{"compound": "the aqueous cleavage of the Si-Si bond of SiF3-Si(SiH3)2GeH3 (a cluster model of SiGe) by HF", "system": "3 further explicit waters, etchant at 1 mol/L, associative path", "method": "B3LYP-D4/C-PCM", "remark": "this method missed its lab check; B3LYP-D4 and ωB97M-V disagree, so the saddle may be misplaced", "Gibbs free energy increase at 25 °C between the two points that define the ωB97M-V barrier [kJ/mol]": 123.8}
{"compound": "stibnite antimony trisulfide", "system": "In substitutional on Sb (InSb), 4c Wyckoff site, 5 S neighbors, mean distance 2.70 Å", "method": "DD-RSH-CAM", "distance between In and its nearest neighbor S in the 0 charge state [Å]": 2.49, "Δr(In) from the lattice site, q = 0 [Å]": 0.38, "distance between In and its nearest neighbor S in the -2 charge state [Å]": 2.88, "Δr(In) from the lattice site, q = -2 [Å]": 0.47}
{"compound": "amorphous indium-zinc oxide (5:1 In:Zn)", "system": "In atom (bonded to 7 O; 3.62 Å from the defect) at interstitial H (charge +1; as a hydroxyl; nearest metals In at 2.7 Å, Zn at 2.7 Å, In at 2.8 Å, In at 2.9 Å and In at 3.2 Å)", "method": "HSE06 on r²SCAN geometries", "remark": "such values missed their lab check, which had only other elements; a learned potential made the glass; includes a lasting rearrangement of the glass; the sign means little, as η is near 1", "QCC C_Q for In-115 [MHz]": 169}
{"compound": "amorphous InGaZnO_x (In/Ga/Zn molar ratio 2/1/1)", "system": "Ga atom (with a share of the trapped electrons; neighbours O at 1.85, 1.85 and 1.99 Å; nearest metal Ga at 2.41 Å; 1.76 Å from the defect) at an O vacancy with one H 2.2 Å away (charge -1; as H on metal; the missing O was bonded to 1 In and 2 Ga; the metals nearest to the vacant site are Ga at 1.0 Å, Ga at 1.8 Å, In at 2.7 Å, In at 3.0 Å and Zn at 3.4 Å)", "method": "HSE06 ΔSCF on r²SCAN geometries", "remark": "not checked against measurements; a learned potential made the glass; metals trap two of the electrons, and in HSE06 such forms are almost never as stable as charge +1; without the cell's charged background, about 0.2 eV higher per unit of positive charge", "Ga 2p binding energy relative to the average for gallium in the defect-free film [eV]": -0.59}
{"compound": "(CH3)2NNH2* decomposition to CH3N(CH2)NH2* and H* on the (111) face of iridium carrying 3.1 acetylacetonate groups per square nanometer", "system": "1.61 nm² cell, acac: acetylacetonate", "method": "rev-vdW-DF2", "remark": "this method missed its lab check on clean surfaces' barriers; the layer has a lower arrangement that the search missed; the layer rearranges into a higher form than its reference, and a lower one may exist; the search may have missed a lower arrangement of the layer; it binds differently on the clean surface; the clean surface's cell may differ in width", "ΔE_TS relative to the clean surface (gas-phase reference for both) [eV]": 1.66}
{"compound": "gas-phase ligand exchange Al(CH3CH(CH3)O)(CH3)2 + SiCl(CH3)3 → Al(CH3)2Cl + Si(CH3)3(OCH(CH3)2)", "method": "PW6B95-D3(BJ)//ωB97X-D3(BJ)", "remark": "not checked against measurements", "enthalpy change from reactants to products at 298 K [kJ/mol]": -22.4}
{"compound": "amorphous InGaZnO_x (In/Ga/Zn molar ratio 5/1/3)", "system": "O atom (neighbours In at 2.05 Å (which has 5 O), Zn at 2.05 Å (4 O), Zn at 2.06 Å (4 O), In at 2.16 Å (5 O); 2.5 Å from the defect) at an O vacancy (charge +2; the missing O was bonded to 2 In and 2 Zn; nearest metals In at 2.3 Å, In at 2.5 Å, Zn at 2.5 Å, Zn at 2.7 Å and Zn at 2.8 Å)", "method": "LAK on r²SCAN geometries", "remark": "such values missed their lab check; a learned potential made the glass; includes a lasting rearrangement of the glass", "¹⁷O quadrupolar coupling constant C_Q [MHz]": 2.15, "η_Q": 0.50}
{"compound": "monoclinic HfO2", "space_group": "P21/c", "system": "In on Hf's site next to interstitial Li, charge +1, spin 1/2, about C1 symmetry, nucleus: Hf with 7 O at 2.07 to 2.19 Å, 2.16 Å from the atom with the most spin", "method": "r²SCAN on HSE06 geometries", "remark": "the isotropic part lacks core polarization", "¹⁷⁷Hf isotropic hyperfine parameter a_iso [MHz]": -18.7, "dipolar ¹⁷⁷Hf hyperfine coupling constant T (A∥ = a_iso + 2T) [MHz]": -0.60}
{"compound": "amorphous Ga-Zn oxide (Ga:Zn = 1:1)", "system": "Ga atom (neighbours O at 1.82, 1.83 and 1.93 Å; H at 1.63 Å; nearest metal Ga at 3.05 Å; 1.63 Å from the defect) at an O vacancy holding one H (charge +1; as H on metal; the missing O was bonded to 1 Ga and 2 Zn; nearest metals Ga at 1.7 Å, Zn at 2.0 Å, Zn at 2.2 Å, Zn at 2.9 Å and Zn at 3.8 Å)", "method": "r²SCAN ΔSCF", "remark": "not checked against measurements; a learned potential made the glass; without the cell's charged background, about 0.2 eV higher per unit of positive charge", "Ga 2p binding energy relative to the average for gallium in the defect-free film [eV]": 0.51}
{"compound": "an adlayer of CO on Rh(100)", "system": "1.16 nm² cell", "method": "r²SCAN+rVV10//rev-vdW-DF2", "remark": "a forced packing, past saturation", "average E_ads at 15.5 adsorbates/nm², negative for exothermic adsorption [eV]": -1.64}
{"compound": "gas-phase reaction MoOCl4 + Si(OH)(CH3)(OSiH3)2 → Mo(OSi(CH3)(OSiH3)2)(OH)Cl4", "system": "second reactant: a molecular model of a silanol beside a methyl; surface modeled: a low-k organosilicate", "method": "r²SCAN-D4//ωB97X-D3(BJ)", "remark": "not checked against measurements", "enthalpy change from reactants to products at 298 K [kJ/mol]": -3.3}
{"compound": "bare (010) face of beta-Ga2O3", "system": "surface O atom (bonded to Mo of the adsorbate; 0.1 Å above the adsorbate-free surface's top heavy atom) beside intact adsorbed MoF6, adsorbate coverage of 0.73 per nm²", "method": "PBEsol ΔSCF on r²SCAN+rVV10 geometries", "remark": "its lab check passed, but had no case like this; the surface is metastable, as it has a lower form; partly dissociated, with a bond stretched by over 18%; at best metastable, as a reacted form is lower; a bond of the surface opens; less sure, as electrons probably drifted into a level that the hole pulls down", "O 1s core ionization energy (relative to the vacuum level of the surface with no adsorbate, calibrated using one experimental peak) [eV]": 537.10, "E_B(O 1s) − E_B(substrate O 1s) [eV]": 0.68}
{"compound": "gaseous PdOBr", "system": "name: bromooxopalladium", "method": "binary-encounter-Bethe (BEB) theory on G0W0 levels//ωB97X-D3(BJ)", "remark": "not checked against measurements", "peak electron-impact total ionization cross section (TICS) [Å²]": 11.2, "peak position of the electron-impact ionization cross section [eV]": 76}
{"compound": "amorphous InGaZnO_x (In/Ga/Zn molar ratio 1/1/2)", "system": "O atom (of a hydroxyl; neighbours Ga at 1.93 Å (which has 4 O), Zn at 2.06 Å (4 O), In at 2.31 Å (6 O); H at 0.982 Å; 0.98 Å from the defect) at interstitial H (charge +1; as a hydroxyl; nearest metals Ga at 2.4 Å, Zn at 2.5 Å, Ga at 2.7 Å, Zn at 2.8 Å and In at 2.9 Å)", "method": "r²SCAN with a full core hole", "remark": "such values missed their lab check; a learned potential made the glass", "oxygen K-edge absorption threshold shift ΔE relative to the same atom in the absence of the defect [eV]": 2.23, "centre-of-gravity shift of the O K-edge absorption spectrum with respect to the same atom in the defect-free cell [eV]": 0.93}
{"compound": "zinc oxide", "space_group": "P63mc", "system": "B4 structure, compression ∥ [2-1-10], uniaxial stress state", "method": "r²SCAN", "remark": "past the first instability in r2SCAN", "transverse strain ε_⊥ orthogonal to [0001] and the load under an applied compressive strain of 14% [%]": 5.6, "transverse strain ε_⊥ orthogonal to [0001] and the load under an applied compressive strain of 16% [%]": 6.2, "transverse strain ε_⊥ orthogonal to [0001] and the load under an applied compressive strain of 18% [%]": 6.9, "transverse strain ε_⊥ orthogonal to [0001] and the load under an applied compressive strain of 20% [%]": 7.6, "transverse strain ε_⊥ orthogonal to [0001] and the load under an applied compressive strain of 22% [%]": 8.1, "transverse strain ε_⊥ orthogonal to [0001] and the load under an applied compressive strain of 24% [%]": 8.6}
{"compound": "N-incorporated SiO2 on the polar surfaces of 4H-SiC", "system": "C atom (bonded to 1 O at 1.43 Å and 3 Si at 1.91 to 1.95 Å; 3.1 Å from the defect's centre; 0.8 Å into the 4H-SiC from the interface at the C face (000-1) of 4H-SiC) at interstitial H (charge +1; 0.1 Å into the amorphous SiO2 from the interface at the C face (000-1) of 4H-SiC) in a stack", "method": "HSE06 ΔSCF", "remark": "atoms' shifts narrowly missed their lab check; one small model of the interface", "C 1s binding energy shift with respect to the average in the interior of defect-free 4H-SiC [eV]": 2.89}
{"compound": "AlN(10-10) passivated with one NH2 group per top-layer Al and one H atom per top-layer N", "system": "reaction N-H* + Ti(OiPr)4 → N-Ti(OiPr)3* + iPrOH (first ligand exchange), cell area 0.93 nm²", "method": "r²SCAN+rVV10", "remark": "crowded by its periodic images", "transition-state shift in the cell's outward dipole with respect to the surface before the reaction step [e Å]": -0.25}
{"compound": "amorphous gallium-zinc oxide (1:5 Ga:Zn)", "system": "Zn atom (bonded to 4 O; 3.60 Å from the defect) at an O vacancy (charge +2; the missing O was bonded to 4 Zn; nearest metals Zn at 2.1 Å, Zn at 2.6 Å, Zn at 2.7 Å, Zn at 2.8 Å and Zn at 3.4 Å)", "method": "HSE06 on r²SCAN geometries", "remark": "such values missed their lab check; a learned potential made the glass", "QCC C_Q for Zn-67 [MHz]": 8.6}
{"compound": "atomic zinc adsorbed on ruthenium (0001) with zinc preadsorbed at 15.7 atoms/nm²", "system": "supercell area of 1.59 nm²", "method": "optB88-vdW//rev-vdW-DF2", "remark": "the same calculation in rev-vdW-DF2 missed its lab check on clean surfaces; the clean surface's cell may differ in width", "shift in adsorption energy vs. the clean surface (positive if weaker) [eV]": 1.04}
{"compound": "amorphous InGaZnO_x (In/Ga/Zn molar ratio 2/1/3)", "system": "Zn atom (bonded to 4 O; 2.91 Å from the defect) at interstitial H (charge +1; as a hydroxyl; nearest metals In at 2.5 Å, In at 2.7 Å, In at 2.8 Å, Zn at 2.9 Å and Zn at 3.1 Å)", "method": "r²SCAN", "remark": "not checked against measurements; a learned potential made the glass; without the cell's charged background, about 0.2 eV higher per unit of positive charge; with the core hole its sign may differ", "Zn 1s binding energy shift without final-state effects, relative to the Zn average in the defect-free film [eV]": 0.08, "initial-state Zn 1s core-level binding energy shift relative to the same atom in the defect-free structure [eV]": -0.07}
{"compound": "single Cd atom on freestanding 1T-HfS2 monolayer with two S vacancies at nearest sites on opposite faces", "method": "HSE06+rVV10 on r²SCAN+rVV10 geometries", "remark": "the same calculation in r2SCAN+rVV10 missed its lab check", "binding energy at the most stable site, relative to the free atom (positive = bound) [eV]": 1.18, "transition-state energy relative to the isolated atom, for passage through the sheet [eV]": 0.86, "relative energy of the deepest site (zero: adatom on pristine sheet) [eV]": -0.96, "energy change from an adatom on the pristine sheet to the transition state for crossing the sheet [eV]": 1.08}
{"compound": "GaAlAs2 (P-4m2) with Si on 6.25% of the Al sites (6.8×10²⁰ cm⁻³)", "system": "ordered alloy, periodic array of neutral dopants, at the undoped r2SCAN lattice, no spin-orbit coupling", "method": "TASK on r²SCAN geometries", "remark": "the same calculation in HSE06 missed its lab check; the sampled k-points may miss some valleys", "E_F − E_V [eV]": 2.409, "m*_opt (electrons) [m_0]": 0.359, "ω_p (unscreened) [eV]": 1.62}
{"compound": "niobium nitride", "space_group": "Fm-3m", "system": "fully relaxed (110)[001] shear deformation", "method": "r²SCAN", "remark": "in r2SCAN the structure is unstable, or nearly so, even before it's strained", "ΔV/V_0 at shear strain γ = 15.8% [%]": 0.1, "ΔV/V_0 at shear strain γ = 17.5% [%]": 0.1, "ΔV/V_0 at shear strain γ = 21% [%]": 0.0, "ΔV/V_0 at shear strain γ = 24.5% [%]": 0.0, "ΔV/V_0 at shear strain γ = 28% [%]": -0.1, "ΔV/V_0 at shear strain γ = 31.5% [%]": -0.2}
{"compound": "reaction SiH3CH3* → CH3* + SiH3* on Ru/Si-terminated CsCl-type RuSi(110) precovered with 7.2 Cl per nm²", "system": "supercell area of 0.97 nm²", "method": "rev-vdW-DF2", "remark": "not checked against measurements; the layer rearranges into a higher form than its reference, and a lower one may exist; the surface itself rearranges", "reaction energy E_rxn, non-interacting separate adsorbates [eV]": 0.63}
{"compound": "antipolar orthorhombic (Pbca) HfO2 doped with 6.25 cat.% Sr, charge-compensated by oxygen vacancies on 3.12% of the O sites", "system": "polar-phase (111) in-plane lattice, ε_∥ = +2%, this phase in its lowest-energy epitaxial orientation, single quasirandom Hf30Sr2O62 supercell", "method": "r²SCAN+rVV10", "remark": "not checked against measurements", "short lattice constant of the pseudocubic cell [Å]": 5.062, "intermediate edge length of the pseudocubic cell [Å]": 5.140, "longest pseudocubic lattice constant [Å]": 5.286}
{"compound": "OH-terminated amorphous InGaZnO4 (6.9 OH nm⁻²)", "system": "band of the W-O stretch of O bonded to Ga and W (mixed with the Ga-O stretch of O bonded to Ga and W; one mode per cell) at the reacting site after the step O-WF5* + H2O → O-WF4(OH)* + HF (earlier: WF6 binds at O-H and loses F as HF), 1.2 nm² surface cell", "method": "PBEsol", "remark": "not checked against measurements; one small patch, and a learned potential made the glass; the product may have lower forms", "surface-normal component of the infrared intensity per cell [km/mol]": 20}
{"compound": "a (110) superlattice of rock-salt MgO and ZnO", "system": "1 and 1 cation planes in turn, stress-free, space group P4/mmm", "method": "r²SCAN+rVV10", "remark": "not checked against measurements", "mean Mg–X distance (X = bonded atom) [Å]": 2.113, "shortest bond distance involving magnesium [Å]": 2.111, "effective coordination number (ECN) of magnesium": 6, "maximum atomic displacement of Mg relative to its ideal position [Å]": 0.00, "mean Zn–X distance (X = bonded atom) [Å]": 2.113, "shortest bond distance involving zinc [Å]": 2.111}
{"compound": "HfN", "space_group": "Fm-3m", "system": "free-standing 0.43 nm diameter [111] nanowire, 10 atoms per repeat, as Hf5N5", "method": "r²SCAN", "remark": "magnetic here, unlike the bulk, perhaps spuriously; not relaxed again in its lowest spin state; another spin state competes; a lower magnetic state may have been missed", "theoretical electronic band gap [eV]": 0.57, "experiment": "undoped HfN (Fm-3m): band gap 0 eV (a metal, no gap)"}
{"compound": "Sb_n (n = 6) on bare rutile-phase TiO2(110)", "system": "lowest-energy flat-lying configuration", "method": "r²SCAN+rVV10", "remark": "depends on the slab's thickness", "shortest intracluster Sb–Sb distance [Å]": 2.72, "shortest distance to a surface O atom [Å]": 2.07, "Bader charge transfer from the cluster to the support (positive when the cluster loses electrons) [e]": 1.03, "net spin magnetisation of the cluster by Hirshfeld partitioning [μB]": 0.0, "E_adh, frozen free-cluster reference (positive = bound) [eV]": 3.44}
{"compound": "reaction MoCp(CO)(NO)* → MoCp(CO)* + NO* on Mo(321)", "method": "RPBE//rev-vdW-DF2", "E_a from the adsorbed reactant [eV]": 0.34}
{"compound": "diamond cubic silicon", "system": "substitutional In next to an interstitial Ni atom (In(Si)–Ni(i)), overall spin moment 0 μB when the defect charge is +1, 1 μB when it is 0", "method": "HISS", "remark": "this method missed its lab check", "charge-state transition level (+/0) referenced to the VBM [eV]": 0.12, "charge-state transition level (+/0) under the CBM [eV]": 1.30}
{"compound": "hydrolytic Si-O bond cleavage in SiH(SiH3)2-OH, representing silicon, by water in water", "system": "model with 3 extra explicit waters, reacting associatively in pure water", "method": "ωB97M-V/SMD//B3LYP-D4", "remark": "this method missed its lab check", "electronic energy ΔE of the product complex referenced to the free reactants [kJ/mol]": -33.3}